## AlB2-type zirconium boride, under biaxial strain of -2.4% in the (0001) plane
PET-MAD-S 1.6 (machine-learned potential) results
atomic volume: 9.9 A^3/atom
measured: unstrained ZrB2 (P6/mmm): volume = 10.18 Å³/atom (diffraction)